DFT results

Within PET-OMat-S (machine-learned potential), ZrCoP (#216) is found to have a volume of 15 Å³/atom.
Hf2CSi (#166) (at 2 GPa) was studied in MACE-MPA-0 (machine-learned potential), where its volume equals 15 Å³/atom.
Within MS2, B2 AuLi is found to have a volume of 14 Å³/atom.
Within r²SCAN, TaAs (tantalum monoarsenide) (#109) ((110) in-plane biaxial strain of -1.5%) is found to have a volume of 17 Å³/atom.
LiScO2 (lithium scandium oxide) (#141) was studied in vdW-DF, where its volume equals 11 Å³/atom.
wurtzite AlSb (P63mc) (+1.2% biaxial strain in the (0001) plane) was studied in MACE-MPA-0 (machine-learned potential), where its volume equals 30 Å³/atom. In experiments on unstrained AlSb (F-43m), the volume is 28.86 Å³/atom (diffraction).
Within WC, Fe3Al (Fm-3m) is found to have a volume of 11 Å³/atom.
Within SevenNet-l3i5 (machine-learned potential), α-NiS (P63/mmc) is found to have a volume of 13 Å³/atom. In the lab, it shows a volume of 13.71 Å³/atom (300 K, diffraction).
CrCS (#31) ((001) in-plane biaxial strain of -0.8%) was studied in LDA, where its volume equals 10 Å³/atom.
Within SevenNet-l3i5 (machine-learned potential), Ag8Sb3As (P4mm) is found to have a volume of 21 Å³/atom.
Within r²SCAN, ScAuSi (#187) ((0001) in-plane biaxial strain of -0.5%) is found to have a volume of 18 Å³/atom. Measurements on unstrained ScAuSi (P-6m2) find a volume of 17.42 Å³/atom (diffraction).
FePtPdNi (#25) was studied in MACE-MPA-0 (machine-learned potential), where its volume equals 14 Å³/atom.